Task: estimate the HSEsol+SOC result for Mg2SnZn2O5 (R3m, no. 160).
Answer: volume per atom 13 Å³ per atom

Q: What does DFT-HSE06 give for Ta3Pd (Cmmm, no. 65)?
A: The volume per atom is 17 Å³ per atom.

Task: estimate the PET-OMat-S (machine-learned potential) result for BaIn3Bi (Fmm2, no. 42) (remark: doubtful: it relaxed to a cell whose proportions differ from the given one's by over 8%).
Answer: volume per atom 34 Å³ per atom

Q: What does optB86b-vdW give for IrSn2 (P4_2/mnm, no. 136)?
A: The volume per atom is 25 Å³ per atom.
In experiments on IrSn2 (Fm-3m), the volume is 21.22 Å³/atom (diffraction).

Task: estimate the HSE06+D3 result for fluorine (Cmce, no. 64) (at a pressure of 1 GPa).
Answer: volume per atom 14 Å³ per atom

Q: What does PET-OMat-S+D3(BJ) (machine-learned potential) give for CdHg2Zn3S6 (Pmm2, no. 25)?
A: The volume per atom is 22 Å³ per atom.

Task: estimate the rev-vdW-DF2 result for La2YF3Br6 (C2/m).
Answer: volume per atom 30 Å³ per atom

Q: What does r²SCAN+D3(BJ)-ATM give for SrCaTi2N4 (P4mm, no. 99)?
A: The volume per atom is 14 Å³ per atom.

Q: What does MS-B86bl give for ordered Ti0.5Zr0.5Si (C2/m, no. 12)?
A: The volume per atom is 16 Å³ per atom.

Q: What does DFT-HSE06 give for BaCa2S3 (Immm, no. 71)?
A: The volume per atom is 28 Å³ per atom.

Q: What does OFR2 give for Rb2PtS2 (Immm, no. 71)?
A: The volume per atom is 26 Å³ per atom.
Measurements on it find a volume of 26.33 Å³/atom (diffraction).

Q: What does HSE06+D3 give for LaH2Br (R-3m, no. 166)?
A: The volume per atom is 19 Å³ per atom.